monoclinic Al3Sc3In2N8 (Pm) by PET-OMat-S (machine-learned potential) => bulk modulus 144 GPa
SiO2 (Fddd), +0.5% biaxial strain in the (001) plane by PET-OMAD-S (machine-learned potential) => volume 13.9 Å³ per atom; vs measured: unstrained SiO2 (P3221): volume 12.57 Å³/atom (diffraction)